* (010)-oriented BaZn₂Sb₂ surface (space group Pnma), 4.5 Å film: DFT-PBEsol electron affinity 3.24 eV
* (110)-oriented FeCoSb₄ surface (space group P2/m), 11.2 Å film: DFT (LDA) net moment 0.04 μB per atom
* ScCo₂Al (space group Pm-3m): DFT (r2SCAN) (remark: doubtful: the cells may be in different spin or electronic states, so their differences needn't come from the stated change) volume 13.0 Å³ per atom
* (010)-oriented TlGaO₂ surface (space group Ima2), 4.0 Å film: DFT-PBEsol surface energy 0.82 J/m²
* ZnV₂O₆ (zinc metavanadate) (space group Amm2): DD-r2SCANH calculated widest gap near the Fermi level 4.509 eV, calculated gap between filled and empty levels 4.509 eV [experiment: ZnV2O6 (C2/m): band gap = 2.09 eV (powder, diffuse reflectance)]
* Ta3Pd7Au2 (space group I4/mmm), Nb substituting for Ta (next to 12 Pd), 1 in 6: DFT (r2SCAN) lattice constant a 3.940 Å, lattice constant c 24.12 Å, mean distance from the doped site to its 12 nearest neighbours 2.795 Å, change in volume per atom 0.098 %
* Fe₃Pt₄Ni₂ (space group C2/m): MACE-MPA-0 (machine-learned potential) volume 13.6 Å³ per atom
* InGa₂N₂As (space group Imm2): hybrid DFT (HSE06) density of states within about 0.2 eV of the Fermi level 0.073 states/eV per atom
* (001)-oriented TaV₅W₆ surface (space group Immm), 19.6 Å film: hybrid DFT (HSE06) density of states within about 0.2 eV of the Fermi level 0.698 states/eV per atom
* Sn₂PbSi₃C₄Ge₂ (space group P1): DFT (LDA) (remark: doubtful: it includes the strain energy of another functional's geometry) energy of formation 0.64 eV per atom
* RbAgSiF₆ (space group P312), neutral oxygen interstitial, 27-atom cell: hybrid DFT (HSE06) calculated widest gap near the Fermi level 3.115 eV, calculated gap between filled and empty levels 1.754 eV, net spin moment of the cell 2 μB, largest spin moment on one atom 1.022 μB
* NiCuF₆ (space group R-3): PET-OMat-S (machine-learned potential) (remark: without LO-TO splitting) top optical phonon 505 cm⁻¹
* Sc₅Te₃ (space group P-31m), lutetium-for-scandium substitution (5-fold site), 1 in 30: DFT (r2SCAN) density of states within about 0.4 eV of the Fermi level 0.801 states/eV per atom
* InScAl2O6 (space group Cm): DFT (r2SCAN) calculated band gap 2.79 eV
* chalcopyrite CuGaSe2 (space group I-42d), Ti substituting for Cu, 1 in 8: hybrid DFT (HSE06) (remark: doubtful: the moment doesn't fit the electron count, so bands are partly filled on this k-mesh) calculated widest gap near the Fermi level 0.960 eV, calculated gap between filled and empty levels 0.000 eV, net spin moment of the cell 2 μB, largest spin moment on one atom 1.582 μB [experiment: undoped CuGaSe2 (chalcopyrite, I-42d): band gap = 1.68 eV]
* (010)-oriented ordered Cd₀.₂₅Hg₀.₂₅Zn₀.₅Te surface (space group Cm), 8.8 Å film: hybrid DFT (HSE06) mean distance to the nearest neighbour 2.663 Å, distance between the film's outermost nuclei 7.408 Å, shortest distance between two atoms 2.586 Å
* MgY₂ (space group P4/mmm), lanthanum-for-yttrium substitution (13-fold site), 1 in 16: PET-OMat-S (machine-learned potential) substitution energy 0.03 eV
* Ca3V2O8 (space group C2/m), Nb substituting for V, 1 in 8: hybrid DFT (HSE06) calculated widest gap near the Fermi level 5.170 eV, calculated gap between filled and empty levels 5.170 eV [experiment: undoped Ca3V2O8 (R3c): optical gap = 3.55 eV (powder, UV-vis diffuse reflectance onset)]
* (110)-oriented Pt₂Cu₃ surface (space group P4₂/m), 8.2 Å film: DFT-PBEsol work function 4.92 eV
* (11-20)-oriented LaAu₂AgAl₂ surface (space group P-3m1), 11.0 Å film: HISS calculated band gap 0.00 eV
* Sc₄SbAs₃O₁₂ (space group R3m): MS2 mean electron mass 0.92 electron masses
* Al₄Zr₂C₅ (space group R-3m), lanthanum-for-zirconium substitution, 1 in 8: r2SCAN+SOC substitution energy 3.87 eV
* Ta₆CrGa (space group Pm-3): DFT-PBEsol elastic Debye temperature 325.3 K
* NiGaSn (space group F-43m), neutral oxygen interstitial, 24-atom cell, from the pure elements: DFT (LDA) (remark: doubtful: it includes the strain energy of another functional's geometry) defect formation energy 0.78 eV